| crystal | symmetry | case | lab value | theory | remark | result |
|---|---|---|---|---|---|---|
| TeMoO6 | No. 99 | - | - | PBEsol | - | elastic stiffness c44 63.78 GPa; Voigt-Reuss-Hill Poisson ratio ν_VRH 0.247; longitudinal sound speed in the polycrystalline material 8.207 km/s; S-wave velocity of the polycrystalline material 4.756 km/s; elastic-constant Debye temperature T_D 657.3 K |
| GaAs (gallium monoarsenide) | - | - | highest zone-centre phonon 268.2 cm⁻¹ (far-infrared ellipsometry) | WC | without LO-TO splitting | highest optical phonon frequency at Γ 268 1/cm |
| ZrHfN | No. 31 | - | - | PBE | - | DOS within ~0.2 eV of E_F 0.456 states/eV per atom |
| FePd3 | No. 123 | - | - | PET-OMat-S (machine-learned potential) | not the ground state | minimum optical phonon frequency ω_min at the Γ point (imaginary modes negative) 96.68 1/cm |
| alpha-moly disilicide | - | pressurized to 4 GPa | MoSi2 (I4/mmm) at ambient pressure: volume 13.42 Å³/atom (diffraction) | PET-OMat-S (machine-learned potential) | - | cell volume per atom 13.3 Å³ per atom |
| Li2BiNbO6 | R-3 | on the lattice of Li2TaNbO6 | - | PBE | - | electron effective mass 0.70 mₑ |
| AgLiO | No. 47 | pressurized to 2.5 GPa | - | PBE | - | DOS within ~0.4 eV of E_F 0.117 states/eV per atom |
| Hf2TiWO8 | No. 47 | uniaxial [100] strain of +2.4%, laterally clamped | - | PBEsol | - | mean nearest-neighbor separation 2.033 Å; minimum first-shell coordination distance d_min of O 2.004 Å; d_max from O to its first coordination shell 2.096 Å |